Simulation summary

GGA-PBE gives ordered PbS0.5Se0.5 (space group R-3m, no. 166) a K_0 of 50 GPa.

PET-OMat-S (machine-learned potential) gives Fe2CoPd (space group P4/mmm, no. 123) (under biaxial strain of -1.2% in the (001) plane) a cell volume per atom of 12.6 A^3/atom.

SevenNet-l3i5 (machine-learned potential) predicts that Zn2HfSnO6 (space group R3) has a minimum optical phonon frequency ω_min at the Γ point (imaginary modes negative) of 65.80 cm-1.

GGA-PBEsol gives Co5Pd3 (space group C2/m, no. 12) (uniaxial strain ∥ [010]: -4.5%) a unit-cell parameter a of 8.527 Å, a lattice constant b of 2.487 Å, a c of 9.116 Å, a density of 10.69 g/cm3, a mean distance to the closest neighbouring atom of 2.473 Å and a shortest Pd–neighbor distance in the first coordination shell of 2.487 Å.

PBE+D4 gives Na6Se2O8FCl (space group Fm-3m, no. 225) a cell volume per atom of 15.7 A^3/atom.

GGA-PBE predicts that ordered CdSe0.4Te0.6 (space group I-4m2, no. 119) (at 1 gigapascals) has a cell volume per atom of 32.8 A^3/atom.

GGA-PBEsol predicts that Ru3HgC (space group Pm-3m, no. 221) (uniaxial strain ∥ [110]: -1%) (remark: doubtful) has a cell volume per atom of 13.3 A^3/atom.

GGA-PBEsol predicts that BaPb2As2O8 (space group P1, no. 1) has an electron effective mass of 0.48 m_e.

GGA-PBEsol predicts that Zn7S4Se3 (space group R3m, no. 160) (R3m ordered phase, 29% dissimilar pairs) has a density of 4.764 g/cm3, a mean distance to the closest neighbouring atom of 2.347 Å and a unit-cell parameter a of 3.868 Å.

GGA-PBEsol predicts that V2CO (space group R-3m, no. 166) (under biaxial strain of +2% in the (0001) plane) has a lattice strain Δd/d_0 of the (0001) planes of -1.556 %.

MACE-MPA-0 (machine-learned potential) predicts that Cu6SeTe5 (space group Cm) has a formation energy per atom of -0.06 eV per atom.

LDA gives MnNiP2S6 (space group C2) (-3.6% biaxial strain in the (001) plane) a largest atomic spin magnetic moment of 3.773 Bohr magnetons, an elastic strain energy of 26.89 meV per atom and an average in-plane stress (σ_xx + σ_yy)/2 (tensile > 0) of -7.230 GPa.

r²SCAN gives ReSSe (space group Imm2, no. 44) a computed band gap of 0.00 eV. As measured, ReSSe (alloy, P-1) has an optical gap of 1.39 eV (exciton peak in optical absorption).

PET-MAD-S 1.6 (machine-learned potential) predicts that rutile TiO2 has a cell volume per atom of 10.4 A^3/atom. In experiments on it, the volume is 10.41 Å³/atom (diffraction).

r²SCAN predicts that Ca2NCl (space group R-3m, no. 166) (uniaxial strain ∥ [0001]: -2%) has a computed band gap of 2.62 eV.

GGA-PBE gives InTe (space group Fm-3m) (-1% biaxial strain in the (001) plane) a cell volume per atom of 30.7 A^3/atom. In experiments on unstrained InTe (Fm-3m), the volume is 29.22 Å³/atom (diffraction).